Simulation summary

1. dangling bond on an N atom bonded to two Al and one Ga, near Si3N4/polar-Al0.25Ga0.75N interfaces, distance from interface 2 1.0 Å, within Al0.25Ga0.75N, (000-1) N-face in contact with Si3N4: hybrid DFT (HSE06) (remark: one site in one model; this method missed its lab check) isotropic N-14 hyperfine coupling constant of the atom with the largest spin density, charge state 0 29.0 MHz
2. reaction Mo(C6H6)2* → Mo(cyclo[CCHCHCHCHCH])(C6H6)* + H* on Mo(110) precovered with 9.1 NH per nm², surface cell area 1.75 nm²: optB88-vdW//rev-vdW-DF2 (remark: the same calculation in rev-vdW-DF2 missed its lab check on clean surfaces' barriers; the barrier may be too high, as the path starts above the reactants' lowest state; the layer rearranges into a higher form than its reference, and a lower one may exist; any barrier to entering the layer is left out) ETS − E(gas-phase reactant) -0.35 eV
3. GaN, molybdenum incorporated on the gallium sublattice, μ_tot(q = +3) = 0 μB, μ_tot(q = +2) = 1 μB: hybrid DFT (HSE06) (remark: such barriers missed their lab check, and real ones can be far lower) Marcus barrier for electron capture in charge state +3 1.20 eV, classical barrier for hole capture at charge state +2 (configuration-coordinate diagram) 0.02 eV, Eb (Marcus), hole capture, q = +2 0.02 eV
4. Mo(NMe2)4 adsorbed on amorphous Si3N4 with 4.3 NH2 and 4.3 NH per nm², 0.86 intact molecules per nm²: RPBE-D3//r2SCAN+rVV10 (remark: not checked against measurements; partly dissociated, with a bond stretched by over 18%; one small patch, and a learned potential made the glass; the surface is metastable, as it has a lower form; a bond of the surface opens) electronic adsorption energy ΔE_ads, exothermic negative -1.32 eV
5. low-density non-crystalline InGaZnO4 (mass density 5.53 g/cm³), O atom (bonded to 1 In, 1 Ga and 1 Zn; 3.13 Å from the defect) at an O vacancy holding two H (charge +2; as one H on metal and a hydroxyl; the missing O was bonded to 2 In, 1 Ga and 1 Zn; nearest metals Ga at 1.7 Å, Zn at 2.0 Å, In at 2.6 Å, In at 2.9 Å and Ga at 3.1 Å): DFT (r2SCAN) (remark: not checked against measurements; a learned potential made the glass; without the cell's charged background, about 0.2 eV higher per unit of positive charge; with the core hole its sign may differ) initial-state oxygen 1s core-electron binding energy minus its mean value in the film without defects 0.41 eV, initial-state O 1s core-level binding energy shift relative to the same atom in the defect-free structure 0.16 eV
6. shorted Hf0.5Zr0.5O2-based FeCAP (Pca21 phase, (001) orientation) with Ta(001) electrodes, 8 cation planes thick, ordered alloy, bcc Ta strained to fit the film, abrupt single-domain model, polarization counted from cubic fluorite, at the interface that the polarization points toward: r2SCAN+rVV10 (remark: not checked against measurements; the film reconstructed here) number of contacts per unit area between film O and electrode Ta atoms 13.3 per nm², shortest contact distance between film O and electrode Ta atoms 2.05 Å, ⟨d⟩ of O(film)–Ta(electrode) contacts 2.18 Å, number of contacts per unit area between film Zr and electrode Ta atoms 17.0 per nm², shortest contact distance between film Zr and electrode Ta atoms 2.90 Å, ⟨d⟩ of Zr(film)–Ta(electrode) contacts 3.51 Å
7. unsupported (-111) nanosheet comprising 8 cationic layers of m-HfO2 (P21/c), with 4 adsorbed H2O per face in a 44 Å² surface unit cell: r2SCAN on r2SCAN+rVV10 geometries (remark: not checked against measurements; some molecules are loosely bound and turn easily; sensitive to the arrangement of H) absolute vacuum-level difference between the two surfaces 0.00 eV
8. rutile SnO2, interstitial magnesium (Mg_i) diffusion, path: the lowest for long-range travel along one line, charge +2: hybrid DFT (HSE06) (remark: not checked against measurements) migration energy 0.29 eV, activation volume for migration (positive when the barrier increases with pressure) 2.0 Å^3, dE_m/dε for in-plane biaxial strain, (001) plane (ε > 0 in tension) -33 meV/%, strain derivative of the migration barrier for uniaxial stress along [100] (tensile strain positive) -7 meV/%
9. F-terminated m-ZrO2(-111) (18.0 F nm⁻²), reaction Zr(C2H5)2* + F* + Zn(C2H5)2(g) → Zr(C2H5)3* + ZnF(C2H5)(g) at a top Zr atom (originally bonded to already come out onto the surface, 6.4 Å from its site, and has 6 F), restructured surface, 1.33 nm² supercell: r2SCAN+rVV10 (remark: not checked against measurements; includes a rearrangement of the surface; the surface has many rebuilt forms, and lower ones may exist; the surface is metastable, as it has a lower form) reaction energy of ligand uptake 1.58 eV
10. Mo(CO)6 adsorbate on non-crystalline SiO2 with an areal density of 4.1 OH groups per nm², 0.69 intact molecules per nm²: ωB97M-V//r2SCAN+rVV10 (remark: the same calculation in r2SCAN+rVV10 missed its lab check; one small patch, and a learned potential made the glass; the surface is metastable, as it has a lower form) electronic adsorption energy ΔE_ads, exothermic negative -0.78 eV
11. single S-for-Ti substitution 1.0 Å under the terminating Si plane of C54 TiSi2(111), a < b < c setting, S relaxes off-site: rev-vdW-DF2 (remark: the clean surface is partly reconstructed; metastable, as the impurity lies lower away from the site) signed vertical distance of S above the clean slab's top atoms 0.95 Å, shift of S from its lattice site 2.10 Å, closest sulfur–silicon contact distance 2.18 Å, AIM atomic charge q_S -1.14 e, maximal displacement magnitude among host atoms 0.37 Å
12. Al3Ta (110) (I4/mmm), outer planes as cut: AlTa/Al2/AlTa/Al2 at depths of 0.0/1.4/2.7/4.1 Å, axes: 3.8 × 3.8 × 8.6 Å: RPBE//rev-vdW-DF2 (remark: not checked against measurements) work function Φ 4.14 eV [observed: Al3Ta (phase not stated): work function 3 eV (1500 K, approximate)]
13. C (Fd-3m), interstitial N, charge -1, no free-carrier scattering, 1e20 defects/cm³: r2SCAN + T-matrix and Boltzmann transport (remark: this method missed its lab check on dopants that give free carriers) mode-averaged phonon-defect scattering rate at ν = 4 THz 0.16 ns⁻¹, mode-averaged phonon-defect scattering rate at ν = 6 THz 1.0 ns⁻¹, mode-averaged phonon-defect scattering rate at ν = 8 THz 4.7 ns⁻¹, mode-averaged phonon-defect scattering rate at ν = 12 THz 94 ns⁻¹, mode-averaged phonon-defect scattering rate at ν = 16 THz 110 ns⁻¹, mode-averaged phonon-defect scattering rate at ν = 24 THz 93 ns⁻¹
14. CNH* → CN* + H* on Co(0001): harmonic transition-state theory on rev-vdW-DF2 (remark: this method missed its lab check on barriers) log10 k_fwd (s⁻¹) at 200 °C 6.1, log10 k_fwd (s⁻¹) at 300 °C 7.2, log10 k_fwd (s⁻¹) at 400 °C 8.0, lg(k_rev/s⁻¹) at 300 °C, site-normalised, unit coverages 3.8
15. Ge–Pb pair (neutral atoms, isolated), lowest electronic state found, relative to the separated-atom limit: scalar-relativistic MP2 (remark: not checked against measurements; lacks spin-orbit coupling, which matters here) energy relative to the separated atoms at R = 1.8 Å 3.679 eV, energy relative to the separated atoms at R = 2 Å -0.059 eV, energy relative to the separated atoms at R = 2.2 Å -1.581 eV, energy relative to the separated atoms at R = 2.4 Å -2.200 eV
16. amorphous In-Ga oxide (In:Ga = 1:1), In atom (neighbours O at 2.07, 2.08, 2.16 and 2.27 Å; H at 1.89 Å; nearest metal Ga at 2.95 Å; 1.89 Å from the defect) at interstitial H (charge -1; as H on metal; nearest metals In at 1.9 Å, In at 2.0 Å, Ga at 2.6 Å, In at 2.9 Å and Ga at 3.4 Å): DFT (r2SCAN) (remark: not checked against measurements; a learned potential made the glass; usually not the lowest form at this charge; includes a lasting rearrangement of the glass; without the cell's charged background, about 0.2 eV higher per unit of positive charge; with the core hole its sign may differ) initial-state indium 1s core-electron binding energy minus its mean value in the film without defects 0.34 eV, initial-state In 1s core-level binding energy shift relative to the same atom in the defect-free structure 0.01 eV
17. amorphous sp²-bonded BN, reaction B-N + NH3 → B-NH2 + H-N of one molecule with one B-N bond, at one 1.51 Å bond picked for a low transition state and for a low product, with the attacked B bonded to 3 N, and the leaving N to 3 B at angles of 105° and 135° to the bond: transition-state theory on r2SCAN+rVV10 (remark: not checked against measurements; the glass is a bond-switching model; may be several orders of magnitude too high; the highest of 2 saddles; no tunnelling or back reaction) log₁₀ of the pseudo-first-order rate constant per bond in s⁻¹, in equilibrium with gas at 1 bar and 25 °C 4.2
18. Y2CH2 (P-3m1): DFT (r2SCAN) lattice parameter a 3.665 Å, c 6.005 Å [observed: a = 3.656, c = 5.997 Å (diffraction)]
19. gas-phase ion-pair formation e⁻ + Rh(acac)(cod) → Rh(acac)⁻ + cod⁺ + e⁻, acac: acetylacetonato, cod: 1,5-cyclooctadiene: r2SCAN-D4//ωB97X-D3(BJ) (remark: not checked against measurements; the double hybrid and the other functionals disagree; a ground state's spin is unsure) reaction threshold energy from thermochemistry at 0 K 11.66 eV
20. a single Cu adatom at a close-packed step, with In in every second site of its edge, of Cu(100): RPBE (remark: the adatom is metastable, as it's lower once it enters or rearranges the surface; the added element's arrangement is assumed) adatom energy at the step bottom relative to the terrace -0.353 eV
21. aqueous conversion of [In(C3H3O4)(H2O)5]²⁺ (octahedral, singlet, ligand bound by 1 carboxyl O, protonated at carboxyl O) to [In(C3H3O4)(H2O)4]²⁺ (octahedral, singlet, ligand bound by 2 carboxyl O, protonated at carboxyl O), balanced by liquid water; ligand, in any protonation state: malonate: ωB97M-V/SMD//B3LYP-D4 with no outer waters (remark: not checked against measurements) standard Gibbs free energy change at 25 °C 10.3 kJ/mol
22. dipolar dissociation (DD) channel e⁻ + H2SO4 → [OH]⁻ + [SO2(OH)]⁺ + e⁻ (gas phase), parent molecule: sulfuric acid: CCSD(T)//ωB97X-D3(BJ) (remark: not checked against measurements) reaction threshold energy from thermochemistry at 0 K 11.62 eV
23. SiMe3F adsorbed on hydroxylated monoclinic ZrO2(-111), with 4.5 bridging OH per nm², 0.75 intact molecules per nm²: r2SCAN+rVV10 (remark: not checked against measurements; at best metastable, as a reacted form is lower in r2SCAN+rVV10) electronic adsorption energy ΔE_ads, exothermic negative -0.84 eV
24. Pca2₁ HfO2:N (6.25% anion-site substitution, 3.12% of O sites vacant for charge compensation), unstressed, Hf32O58N4 simulation cell, polarization switching of 32 f.u. along the lowest unconstrained path identified: DFT (LDA) (remark: not checked against measurements) ferroelectric switching energy barrier 26.3 meV per formula unit